First-principles data

| Crystal | Symmetry | System | Functional | Remark | Calculated band gap [eV] | observed |
|---|---|---|---|---|---|---|
| K2TaNbO6 | R3m | - | HSE06@PBE | - | 4.07 | KTa0.5Nb0.5O3 (alloy): band gap 3.6 eV |
| cubic CsPbF3 | Pm-3m | - | GW (G₀W₀@PBE) | - | 4.71 | - |
| Nb2AlC MAX phase | P63/mmc | - | DFT (PBE) | - | 0.00 | band gap 0 eV (MAX phase, a metal, no gap) |
| ZrSnS4 | P2/m | - | HSE03 | - | 0.33 | - |
| Zn4SeSTe2 | P3m1 | 1/1 SL | HSE03 | - | 1.11 | - |
| WMoSe2TeS | P3m1 | 1 + 1 superlattice | HSE06@PBE | - | 1.00 | - |
| Cu6PdRhN2 | P4/mmm | 2 + 2 superlattice | DFT-LDA | - | 0.00 | - |
| HfZrTaNbS8 | P2/m | 1 + 1 superlattice | DFT-LDA | - | 0.00 | - |
| FeCoPd2B4 | Pm | - | DFT-LDA | - | 0.00 | - |
| BiScO3 | P63/mmc | - | DFT (PBEsol) | - | 0.95 | - |
| Sn3S2Se | P-3m1 | - | r2SCAN meta-GGA | - | 0.00 | - |
| GaAlAsP | R3m | 2/2 SL | DFT (PBEsol) | - | 1.06 | - |
| Li2Zn3Te4 | P-43m | - | DFT (PBE) | - | 1.56 | - |
| Al3PSb2 | Imm2 | - | PBE0@PBE | - | 2.18 | - |
| CdMnO2 | P3m1 | - | HSE06 hybrid DFT | not the ground state | 0.00 | - |
| BTaO4 | I41/amd | - | GW (G₀W₀@PBEsol) | - | 5.30 | - |
| WMoS4 | P-6m2 | - | DFT-LDA | - | 0.76 | WMoS4 (alloy, P63/mmc): band gap 1.4 eV (photoluminescence at ambient conditions) |
| Zn2SeTe | P-4m2 | - | mBJ | - | 2.29 | ZnSe0.5Te0.5 (alloy, F-43m): band gap 2.12 eV |
| matlockite-type BaFBr | P4/nmm | - | HSE06@PBE | - | 5.98 | band gap 8.3 eV (excitation spectrum threshold) |
| WSSe | - | 2D sheet, bilayer, parallel stacking, S over Se | HSE06 hybrid DFT | - | 1.70 | - |
| WS2 | - | 2D sheet, bilayer, 180° twist, S above a hollow site | revPBE | - | 1.47 | - |
| BiSbSTe2 | - | 2D sheet, bilayer, parallel stacking, Te over Sb | HSE06 hybrid DFT | - | 0.86 | - |
| Ga2PAs | Pmn21 | - | DFT-LDA | - | 0.54 | Ga2PAs (alloy, F-43m): band gap 2.0 eV (300 K) |
| WVO4 | Pnc2 | - | WC | - | 0.00 | - |